First-principles data

We ran DFT (r2SCAN) on the (100) surface of Pd3Pt2Ag intermetallic in #123 (outermost layer half a plane of Pd, subsurface Pt2Ag) and found that its on-site magnetic moment μ of the outermost Pd atoms is 0.11 μ_B. We ran DFT (r2SCAN) on the gold (100) surface (outermost layer Au, subsurface Au) and found that its vacuum work function is 5.1 eV. In experiments on it, the work function is 5.22 eV ((100) face). We ran DFT (r2SCAN) on the copper(I) oxide (110) surface in #74 (outermost layer half a plane of O, subsurface 2 Cu) and found that its averaged surface energy E_surf is 0.82 J m⁻² and its mean surface stress (fxx + fyy)/2 (tension positive) is 0.1 N/m. We ran r²SCAN+rVV10 with HSE06 band edges on F on Te's site in Mg2HgTe3 in Cc (site 4a at 0.37 0.09 0.12) and found that its E(+/-) - E_VBM is 1.21 eV, its E_CBM - E(+/-) is 0.86 eV, its E(-/3-) - E_VBM is 1.95 eV and its E_CBM - E(-/3-) is 0.12 eV. When the (10-11) surface of GdOF in R-3m (ending in F over Gd, from the bulk band edges) is calculated with hybrid DFT (HSE06), the VBM depth below vacuum is 8.1 eV. We ran r²SCAN with HSE06 band edges on aluminum-site magnesium in dmitryivanovite (monocalcium aluminate) (4e (0.3, 0.1, 0.89)) and found that its no-phonon line energy for electron trapping by the defect in charge state 0 is 4.67 eV, its Franck–Condon shift for electron capture at charge 0 is 1.68 eV, its mean phonon energy ħω for electron capture at q = 0 is 62 meV, its lower-bound Huang-Rhys factor for capture of an electron by the defect with charge 0 is 27.0, its classical CC-diagram barrier to nonradiative electron trapping by a defect of charge 0 is 1.33 eV and its emission peak energy for radiative electron capture in charge state 0 is 2.99 eV. When Al on Ti's site in LiNbO3-type MgTiO3 in R3c is calculated with r²SCAN with HSE06 band edges (remark: further charges may be stable), the emission FWHM at 300 K for electron capture in charge state 0 is 0.72 eV. We ran DFT (r2SCAN) on the (11-21) surface of MnNiAs in P-62m (ending in 2 As over 2 Mn and, on the other side, ending in NiAs over Mn) and found that its averaged surface energy E_surf is 0.99 J m⁻² and its mean surface stress (fxx + fyy)/2 (tension positive) is 2.1 N/m. When hafnium-site silicon complexed with a hafnium monovacancy in hafnia in #29 is calculated with PBE0 (remark: the host may rearrange around Si_Hf–v_Hf(0)), the metastable E(0/-) - E_VBM is 2.17 eV. When the (001) surface of Pd2Al intermetallic in #62 (outermost layer Pd, subsurface Al) is calculated with DFT (r2SCAN), the outward shift δz of outer Pd atoms with respect to mid-slab is -0.15 Å. We ran DFT (r2SCAN) on the ZnCdSeS (11-20) surface in #160 (outermost layer ZnCdSeS, subsurface ZnCdSeS) and found that its tensile surface stress τ averaged over in-plane directions is 0.6 N/m. We ran DFT (r2SCAN) on a neutral O vacancy in Ag2GeO3 in P212121 (site 4a at 0.15 0.92 0.96, O-rich) and found that its formation energy is 2.1 eV. We ran r²SCAN with HSE06 band edges on P vacancy in Be2Sn2As3P in C2 (in the growth that favours it most) and found that its defect formation energy at mid-gap is 1.59 eV. When oxygen-site nitrogen in argutite (germania) is calculated with r²SCAN with HSE06 band edges, the no. of unpaired electrons for defect charge 0 is 1 and the no. of unpaired electrons for defect charge -1 is 0.00. When the (101) surface of AgCuIn2S4 (silver copper indium sulfide) in #82 (outermost layer S, subsurface In, from the bulk band edges) is calculated with DFT (r2SCAN), the conduction band minimum below the vacuum level is 5.1 eV. We ran hybrid DFT (HSE06) on the (110) surface of Cs2PdSb2 in Cmcm (ending in Cs over Sb and Cs, from the bulk band edges) and found that its conduction band minimum below the vacuum level is 1.5 eV. When the C5H10N7NaO2 (011) surface in #2 (outermost layer 2 H, subsurface HO) is calculated with r²SCAN+rVV10, the outward shift δz of outer H atoms with respect to mid-slab is 0.04 Å. We ran DFT (r2SCAN) on the random-alloy phase of Gd0.625Lu0.375TaO4 in #13 and found that its mean absolute spin magnetic moment within Gd atomic spheres is 6.87 μ_B. When digallium pentatelluride in #36 is calculated with r²SCAN+rVV10 with HSE06 band edges, the n-type pinning energy below the conduction band minimum is 0.20 eV. We ran DFT (r2SCAN) on the (001) surface of MgPdSi in P21/c (ending in Mg over Si) and found that its vacuum work function is 3.8 eV. When tantalum-site tungsten in Li4TaNb3O12 (lithium tantalum niobium oxide) in #146 is calculated with hybrid DFT (HSE06) (remark: further charges may be stable), the zero-phonon energy for hole capture at a centre of charge 0 is 4.16 eV, the Franck–Condon relaxation energy on hole trapping by the 0 charge state is 0.97 eV, the mean phonon energy ħω for hole capture at q = 0 is 86 meV, the Huang–Rhys factor (lower bound) for hole capture in the 0 charge state is 11.3, the classical nonradiative hole-trapping barrier (defect charge 0 before capture) is 2.62 eV and the free-to-bound emission peak (radiative hole capture, initial q = 0) is 3.19 eV. When the (010) surface of MgZnSe2 in Pmc21 (ending in ZnSe over MgSe) is calculated with r²SCAN+rVV10, the offset of occupied surface levels above the VB edge is 0.13 eV and the tensile surface stress τ averaged over in-plane directions is 0.2 N/m. We ran DFT (r2SCAN) on the (10-12) surface of Ba(ClO4)2·3H2O in P63/m (ending in O (out of OH2) over OH (out of ClO3H), ClO2 (out of ClO3H), O, 2 O, 2 H (out of OH2) and Cl, from the bulk band edges) and found that its conduction band minimum below the vacuum level is 2.1 eV. We ran DFT (r2SCAN) on phosphorus-site oxygen complexed with phosphorus-site oxygen in gallium(III) phosphide and found that its pair binding energy for O_P (q = +1) + O_P (q = +1) ⇌ (O_P–O_P) (q = +2) (positive means attraction) is -0.01 eV and its pair binding energy for O_P (q = -1) + O_P (q = -1) ⇌ (O_P–O_P) (q = -2) (positive means attraction) is 0.24 eV.